First-principles data

compound, space group, case, functional, largest local spin magnetic moment μ_spin [Bohr magnetons], experimental value
Fe6 O16 Sr4 Te1, "Fmm2, no. 42", -, PBE+U, 4.200, -
Mn4O3S3, R32, "+3% biaxial strain in the (0001) plane, other dimensions held", DFT (r2SCAN), 4.376, -
cesium nickel chloride, "P6_3/mmc, no. 194", uniaxial strain ε = +2.4% along [0001], DFT-LDA, 1.420, "unstrained CsNiCl3 (P63/mmc): ordered moment = 1.05 μB (for Ni, extrapolated to 0 K)"
praseodymium cadmium titanium oxide Pr2CdTiO6, "Fm-3m, no. 225", -, DFT (PBEsol), 2.021, -